In experiments on unstrained BaZnOS (Cmcm), the band gap is 3.9 eV (powder, diffuse reflectance). According to PBE0@PBE, BaZnOS in Cmcm (+2.4% biaxial strain in the (100) plane) has a calculated band-gap energy of 4.31 eV.

According to HSE06@PBE, In3GaAl2N6 in P3m1, no. 156 ([0001] axis strained uniaxially by -2%) has a calculated band-gap energy of 1.34 eV.

Experiment gives unstrained BN (h-BN, P63/mmc) a band gap of 5.9 eV (approximate). At the HSE06@PBE level, BN in Fmm2, no. 42 ([010] axis strained uniaxially by +1%) shows a calculated band-gap energy of 4.67 eV.

According to B3LYP, BiSbSTe2 in Pm, no. 6 (+2.25% isotropic strain within the (001) plane) has a calculated band-gap energy of 0.85 eV.

In experiments on unstrained AgAlO2 (Pna21), the band gap is 2.95 eV (powder). At the PBEsol+D3(BJ) level, AgAlO2 in P63/mmc (+1.5% biaxial strain in the (0001) plane) shows a calculated band-gap energy of 1.57 eV.

According to HSE06@PBE, Na6LiAgS4 in C2/m, no. 12 (-2% isotropic strain within the (010) plane) has a calculated band-gap energy of 3.47 eV.

At the HSE06@PBE level, Li4SiGeO6 in Cm, no. 8 shows a calculated band-gap energy of 6.09 eV.

When GaTe0.5Se0.5 (alloy, monoclinic, C2/m) is measured, the band gap is 1.8 eV (nanostructure, photoluminescence). At the PBE+D3(BJ) level, Ga2TeSe in P3m1, no. 156 (-0.8% isotropic strain within the (0001) plane) shows a calculated band-gap energy of 0.44 eV.

At the LAK level, Ag4In2SnSb in Pmm2 (at 6 GPa) shows a calculated band-gap energy of 0.00 eV.

At the PBE0 level, InBN2 in P3m1, no. 156 shows a calculated band-gap energy of 2.63 eV.

At the GGA-PBEsol level, BaPbZrSnO6 in F-43m, no. 216 shows a calculated band-gap energy of 3.07 eV.

As measured, SrSnO3 (orthorhombic, Pnma) has an optical gap of 3.88 eV (powder, UV-Vis reflectance). According to GW (G0W0@LDA), cubic SrSnO3 has a calculated band-gap energy of 3.22 eV.

According to GGA-PBEsol, Au2NiSn in C2/m (at 0.5 GPa) has a calculated band-gap energy of 0.00 eV.

According to GFN1-xTB (tight binding), AlB5N6 in R32, no. 155 (-2% isotropic strain within the (0001) plane) has a calculated band-gap energy of 2.28 eV.

At the PBEsol+D3(BJ) level, a two-dimensional (2D) nanosheet of CdH2O2 shows a calculated band-gap energy of 2.42 eV.

At the BLYP level, WMo3 in P2/m, no. 10 (+3% isotropic strain within the (001) plane) shows a calculated band-gap energy of 0.00 eV.